DFT results

## tetragonal tantalum vanadium carbide TaVC₂ in P4/mmm, tetragonal, (110)-oriented surface, thickness t = 10.8 Å
r2SCAN results
DOS near EF (about ±0.2 eV): 0.506 states/eV per atom

## beta-Sn₃N₄
MACE-MPA-0 (machine-learned potential) results
formation energy from the elements: 0.24 eV per atom

## trigonal MnFeCo intermetallic in P3m1, trigonal
SevenNet-0 (machine-learned potential) results
lowest zone-center optical phonon frequency (negative if imaginary): 92.31 cm⁻¹

## trigonal Si₄C₃Sn in P3m1, trigonal
GFN1-xTB (tight binding) results
calculated electronic band gap: 0.00 eV

## tetragonal In₂PN in P4̄m2, tetragonal, neutral vacant P site (Va_P), supercell of 32 atoms
r2SCAN results
remark: doubtful
total magnetization of the cell: 0.928 Bohr magnetons

## monoclinic HfO₂
r2SCAN results
formation energy from the elements: -3.80 eV per atom
experiment: formation enthalpy -1144 kJ/mol, or -3.953 eV/atom (monoclinic)

## B2 LaHg, (110)-oriented surface, thickness t = 11.1 Å
LDA results
remark: doubtful: it includes the strain energy of another functional's geometry
surface formation energy: 0.86 J m-2

## tetragonal In₄AsPN₂ in P4̄2m, tetragonal
r2SCAN+rVV10 results
Hill-averaged shear modulus GH: 34.69 GPa
VRH-averaged elastic modulus E: 92.49 GPa
In₄AsP₃–In₄AsN₃ mixing energy (P4̄3m endmembers as reference): 61.57 meV/atom
Poisson's ratio (Hill): 0.333
theoretical Vickers hardness (Hv, empirical model): 5.237 GPa
longitudinal sound velocity vl (polycrystalline): 4.818 km/s

## NbO2 in C2/m, (100) surface, 18.5 Å film
LDA results
DOS near EF (about ±0.2 eV): 0.321 states/eV per atom

## cubic lithium tantalum niobium oxide Li₂TaNbO₆ in Fm3̄m, cubic
PBE results
CBM effective mass: 0.41 m₀

## rhombohedral scandium chloride ScCl₃ in R3̄, rhombohedral, sheet, 2-layer slab
LDA results
hole effective mass mh* harmonically averaged over directions: 0.831 m₀

## trigonal CSi₂ in P3̄m1, trigonal, (101̄0)-oriented surface, thickness t = 5.5 Å
PBEsol results
DOS near EF (about ±0.2 eV): 0.320 states/eV per atom

## monoclinic Ga₄AsSb₃ in Cm, monoclinic, (010)-oriented surface, thickness t = 10.6 Å
r2SCAN results
average distance from each atom to its closest neighbor: 2.543 Å
separation of the film's two opposite outermost atomic planes: 9.204 Å
min. internuclear distance: 2.423 Å

## monoclinic Cu₂GeSe₃ in Cc, monoclinic, neutral vacant Cu site (Va_Cu) (site 1 of 2), 36-atom simulation cell, with respect to the elemental phases
PBE results
formation energy: 0.33 eV

## hcp Co in P63/mmc, (0001) surface, 6.0 Å film
PBEsol results
work function: 4.95 eV
experiment: work function 5.1 eV (hcp, (0001) face, 300 K, photoemission)

## thenardite (Na2SO4) in Fddd
PBE results
calculated electronic band gap: 4.99 eV